First-principles data

According to r2SCAN meta-GGA, orthorhombic Mg3Zr2Ti2 [Cmmm, orthorhombic] has a Ti NQCC (absolute value) of 3.60 MHz and a highest zero-field quadrupole resonance frequency of the Ti nuclei of 0.755 MHz.

According to r2SCAN meta-GGA, rhombohedral Rb2Cd(SeO3)2 [R-3m, rhombohedral] has a volume per atom of 17.1 Å^3/atom. When it is measured, the volume is 17.07 Å³/atom (298 K, diffraction).

At the r2SCAN+rVV10 level, monoclinic Rb2In2As3 [C2/m, monoclinic] shows a Rb 4p electron count per atom (filled states) of 6.0, an occupied Rb 4p band center relative to the Fermi level of -12.45 eV, an In 5s electron count per atom (filled states) of 1.1, an occupied In 5s band center relative to the Fermi level of -6.49 eV, an In 5p electron count per atom (filled states) of 1.7 and an As 4s electron count per atom (filled states) of 1.6.

According to r2SCAN meta-GGA, tetragonal CeMnAsO [P4/nmm, tetragonal] has a maximum spin moment within an atomic sphere of 3.86 μB. Experiment gives it an ordered moment of 3.32 μB (for Mn, 2 K, neutron powder diffraction).

According to r2SCAN+rVV10 shifted to the HSE06 gap, orthorhombic AcTeI [Pmmn, orthorhombic] has a long-wavelength refractive index of 2.29, an electronic part of the relative permittivity (εel) of 5.24, a real part of the complex refractive index at 589 nm of 2.45, a Δn(λ → ∞) of 0.148, a Δn at 589 nm of 0.228 and an Abbe coefficient of 9.5.

According to r2SCAN meta-GGA, tetragonal CaZrIr2 [P4/mmm, tetragonal] has an ωp of 5.25 eV, an rms electron group velocity at EF of 8.00 ×10⁵ m/s, a bulk resistivity × electron mean free path of 14.8 ×10⁻¹⁶ Ω m², a smallest principal plasma frequency of 4.92 eV, a maximum plasma frequency of 5.85 eV and a product of bulk resistivity and mean free path (ρ0λ) along the optimal axis of 11.4 ×10⁻¹⁶ Ω m².

According to r2SCAN meta-GGA, tetragonal Ba2MgGa3Sn4 [P-4m2, tetragonal] has a volume-normalised absorption cross-section of a small spherical particle in water over 400–700 nm of 12 μm²/μm³ and a volume-normalised absorption cross-section of a small spherical particle in water over 700–1350 nm of 4.9 μm²/μm³.

At the r2SCAN meta-GGA level, tetragonal La2Cu2O2TeSe [P4mm, tetragonal] shows an O 2p electron count per atom (filled states) of 4.7, an occupied O 2p band center relative to the valence band maximum of -3.92 eV, a Te 5s electron count per atom (filled states) of 1.7, an occupied Te 5s band center relative to the valence band maximum of -11.70 eV, a Te 5p electron count per atom (filled states) of 4.8 and an occupied Te 5p band center relative to the valence band maximum of -3.19 eV.

At the r2SCAN meta-GGA level, orthorhombic RbPdAlF6 [Pnma, orthorhombic] shows an E_f of -2.91 eV per atom.

At the r2SCAN meta-GGA level, tetragonal Sr2IrZn3Sn4 [P-4m2, tetragonal] shows a reflectivity (450 nm) of 51 %, a reflectivity (550 nm) of 57 %, a reflectivity (633 nm) of 54 % and a reflectivity (650 nm) of 52 %.

At the r2SCAN meta-GGA level, marcasite-type ruthenium diantimonide shows a first-order pressure coefficient of the electronic gap of 0.3 meV/GPa, a computed V(dE_g/dV) of -0.04 eV, a computed dE_g^dir/d ln V of -0.57 eV and an incompressibility K of 124 GPa.

At the r2SCAN meta-GGA level, tetragonal Rb3CdH5 [I4/mcm, tetragonal] shows an electron band mass of 0.70 m_e.

According to r2SCAN+rVV10, Tl3CmBr6 [P21/c] has a valence band edge splitting ΔEv between spin channels of 0.23 eV and a CBM offset between the two spin channels of 0.42 eV.

According to r2SCAN+rVV10, triclinic AgPdTe3 [P-1, triclinic] has an Ag 4d electron count per atom (filled states) of 9.8, an occupied Ag 4d band center relative to the Fermi level of -4.43 eV, a Pd 4d electron count per atom (filled states) of 9.1, an occupied Pd 4d band center relative to the Fermi level of -3.74 eV, a Te 5s electron count per atom (filled states) of 1.9 and an occupied Te 5s band center relative to the Fermi level of -11.55 eV.

According to r2SCAN meta-GGA, orthorhombic KClO2 (potassium chlorite) [Cmcm, orthorhombic] has a volume per atom of 17.9 Å^3/atom. Experimentally, KClO2 (Cmcm) has a volume of 18.07 Å³/atom (293 K, diffraction).

At the r2SCAN meta-GGA level, monoclinic Ba2Ca2Ga3 [C2/m, monoclinic] shows a volume per atom of 33.9 Å^3/atom.